crystal  symmetry  case  experiment  functional  remark  result
NaLiS (sodium lithium sulfide)  #129  -  -  HSE06 hybrid DFT  -  theoretical widest gap near the Fermi level 4.213 eV; theoretical gap between filled and empty levels 4.213 eV
Mg2Zn3Se2Te3  Cm  Al substituting for Zn (site 1 of 3), 1 in 9  -  PBEsol+D3  -  theoretical widest gap near the Fermi level 1.049 eV; theoretical gap between filled and empty levels 0.000 eV
monoclinic distrontium silicate  -  -  -  revM06  -  theoretical widest gap near the Fermi level 8.272 eV; theoretical gap between filled and empty levels 8.272 eV
ordered ZrSe1.5Te0.5  #12  neutral V_Se defect (site 3 of 3), 36-atom supercell  -  r2SCAN+D3(BJ)  -  theoretical widest gap near the Fermi level 0.442 eV; theoretical gap between filled and empty levels 0.000 eV
Mg2CuInSe4 (magnesium copper indium selenide)  #8  -  -  r2SCAN+D3(BJ)-ATM  -  theoretical widest gap near the Fermi level 0.266 eV; theoretical gap between filled and empty levels 0.266 eV
anticotunnite dilithium oxide  -  As_O defect, site fraction 1/16  undoped Li2O (Fm-3m): band gap = 8.0 eV (single crystal)  HSE06 hybrid DFT  -  theoretical widest gap near the Fermi level 3.748 eV; theoretical gap between filled and empty levels 1.581 eV; net spin moment of the cell 1 μB; largest spin moment on one atom 0.361 μB
Sr2As  I4/mmm  Ge substituting for As, 1 in 10  -  MS1  doubtful: the cells may be in different spin or electronic states, so their differences needn't come from the stated change  theoretical widest gap near the Fermi level 0.382 eV
rock salt silver monochloride  -  Te_Cl defect, doped with 6.25% tellurium  undoped AgCl (Fm-3m): band gap = 3.0 eV  r2SCAN meta-GGA  doubtful  theoretical widest gap near the Fermi level 1.044 eV; theoretical gap between filled and empty levels 0.000 eV
Zn2Si2P3As  #5  -  -  HSE03  -  theoretical widest gap near the Fermi level 1.730 eV; theoretical gap between filled and empty levels 1.730 eV
NaLaHf2O6  Imm2  Sb substituting for Hf, 1 in 8  -  DD-PBE0  -  theoretical widest gap near the Fermi level 3.304 eV; theoretical gap between filled and empty levels 0.000 eV
MgCd3Hg2Te6  P3m1  neutral Te vacancy (next to 4 Hg), 36-atom cell  -  MS0  -  theoretical widest gap near the Fermi level 0.336 eV; theoretical gap between filled and empty levels 0.336 eV
Ga2Te5  I4/m  Rh substituting for Ga, 1 in 8  Ga2Te5 (I4/m): smallest direct gap = 1.36 eV (film, optical absorption corrected for scattering)  HSE06 hybrid DFT  -  theoretical widest gap near the Fermi level 1.082 eV; theoretical gap between filled and empty levels 1.082 eV
Al6Ge5 (aluminum germanide)  #167  As_Ge defect (6-fold site), site fraction 1/30  -  GGA-PBEsol  -  theoretical widest gap near the Fermi level 0.315 eV; theoretical gap between filled and empty levels 0.000 eV
ordered GaTe0.375Se0.625  #6  -  -  HSE06+D3(BJ)  -  theoretical widest gap near the Fermi level 1.257 eV; theoretical gap between filled and empty levels 1.257 eV
RbK2TeH  P4/mmm  Se substituting for Te, 1 in 8  -  M06-2X  -  theoretical widest gap near the Fermi level 5.396 eV; theoretical gap between filled and empty levels 5.396 eV
BaSrAl4O8  Imm2  H substituting for O (site 2 of 3), 12.5% H  -  optB86b-vdW  -  theoretical widest gap near the Fermi level 3.561 eV; theoretical gap between filled and empty levels 0.000 eV
Mg2Cd2SeTe3  R3m  neutral Te vacancy (site 3 of 3), 32-atom cell  -  GGA-PBEsol  doubtful: this method may have relaxed the cell to another structure than the given one  theoretical widest gap near the Fermi level 0.877 eV; theoretical gap between filled and empty levels 0.877 eV
ScInGa2O6 (scandium indium gallium oxide)  #8  neutral V_O defect (next to 1 Ga), 30-atom supercell  -  r2SCAN+rVV10  -  theoretical widest gap near the Fermi level 1.398 eV; theoretical gap between filled and empty levels 1.398 eV
Cu4TiTe4  I-42m  -  -  r2SCAN+D3(BJ)  -  theoretical widest gap near the Fermi level 1.042 eV; theoretical gap between filled and empty levels 1.042 eV
FeGa3  P42/mnm  -  -  N12-SX  -  theoretical widest gap near the Fermi level 0.940 eV; theoretical gap between filled and empty levels 0.940 eV
strontium dialuminate (SrAl4O7)  #15  K_Sr defect, site fraction 1/4  SrAl4O7 (C2/c): optical gap = 5.11 eV (powder, doped with 15% Dy3+, combustion synthesis, UV absorption)  HSE06 hybrid DFT  -  theoretical widest gap near the Fermi level 4.341 eV; theoretical gap between filled and empty levels 1.409 eV; net spin moment of the cell 1 μB; largest spin moment on one atom 0.503 μB
MgBeSi2P4  #82  Sb_Si defect (site 2 of 2), site fraction 1/10  -  LAK  -  theoretical widest gap near the Fermi level 1.365 eV; theoretical gap between filled and empty levels 0.151 eV
NaYCoWO6  #4  -  -  HISS  -  theoretical widest gap near the Fermi level 4.398 eV; theoretical gap between filled and empty levels 4.398 eV; largest spin moment on one atom 2.710 μB
γ-dinickel orthosilicate  -  Te_Ni defect, site fraction 1/8  -  HSE06 hybrid DFT  -  theoretical widest gap near the Fermi level 2.074 eV; theoretical gap between filled and empty levels 2.074 eV; net spin moment of the cell 14 μB; largest spin moment on one atom 1.746 μB